Computed values

At the r²SCAN+U level, CaFeScO₄ (#14) shows a net magnetization of 0.00 μB per atom.

According to r²SCAN, BaWF₈ (#14) has a ρ of 5.21 g cm⁻³, a formation energy ΔEcp relative to the most competing phases of -33 meV atom⁻¹ and a cohesive energy of 5.02 eV atom⁻¹.

At the r²SCAN level, TmScS₃ (#161) shows a formation energy of -2.27 eV atom⁻¹.

According to r²SCAN, MgB6H5 (Imma) has a bulk modulus K of 8 GPa.

At the r²SCAN+U level, Na₂SrNi₂O₆ (#15) shows a formation energy of -1.43 eV atom⁻¹.

According to HSE, SrF₂ (#38) has a calculated minimum vertical gap between the valence and conduction bands of 9.28 eV.

According to r²SCAN, Ba2Sb2Te5 (C2221) has a ρ of 5.11 g cm⁻³, a formation energy ΔEcp relative to the most competing phases of 100 meV atom⁻¹ and a cohesive energy of 3.19 eV atom⁻¹.

At the GGA-PBEsol level, MnTh₂N₄ (#139) shows an average volume per atom of 12.5 A^3/atom.

At the r²SCAN+rVV10 level, a (103)-oriented Ag₂ZnSn surface (#123) shows an E_surf of 0.79 J m-2.

According to r²SCAN, WBeB (#62) has a shear modulus G of 187.5 GPa and a Young's modulus of 458 GPa.

According to r²SCAN+U+rVV10, CdMn2WO6 (P-1) has a highest magnetic moment on any atom of 4.12 μ_B, a magnetization of 0.00 T and a min(E_non-FM) − EFM of -7.8 meV per magnetic atom.

At the r²SCAN level, Sr₄TaP (#129) shows a ρ of 3.65 g cm⁻³.

At the r²SCAN+rVV10 level, Hg₃AsS₄Cl (#186) shows a formation energy of -0.34 eV atom⁻¹.

According to r²SCAN+rVV10, Ba5Sb4 (Cmce) has an average volume per atom of 40.7 A^3/atom.

At the the free ion's multiplets level, Cm₂Zr₂O₇ (#227) shows a μ_eff (free f ion, 300 K) of 7.7 μ_B.

At the r²SCAN+rVV10 level, Cs₄SiTe₄ (#215) shows a formation energy of -0.98 eV atom⁻¹.

At the r²SCAN level, CdFe₂S₄ (#82) shows a highest magnetic moment on any atom of 3.41 μ_B, a magnetization of 0.00 T and a min(E_non-FM) − EFM of -511.2 meV per magnetic atom.

At the r²SCAN+U level, CoAl₂TiO₆ (#166) shows an average volume per atom of 11.1 A^3/atom.

In experiments on BiFeO3 (R3c), the volume is 12.36 Å³/atom (296 K, diffraction). At the r²SCAN+U level, BiFeO₃ (#7) shows an average volume per atom of 13.9 A^3/atom.

At the r²SCAN level, Nb₈C (#123) shows an average volume per atom of 16.8 A^3/atom.

At the SCAN level, YNbO₄ (#13) shows a formation energy of -3.49 eV atom⁻¹.

According to r²SCAN, Sn₄WSiO₉ (#82) has a formation energy of -1.83 eV atom⁻¹.

According to r²SCAN+rVV10, CuTiO2(TeO3) (P212121) has a ρ of 5.63 g cm⁻³, a formation energy ΔEcp relative to the most competing phases of 42 meV atom⁻¹ and a cohesive energy of 5.08 eV atom⁻¹.

According to r²SCAN, AgAl3O5 (P-1) has a calculated minimum vertical gap between the valence and conduction bands of 2.03 eV.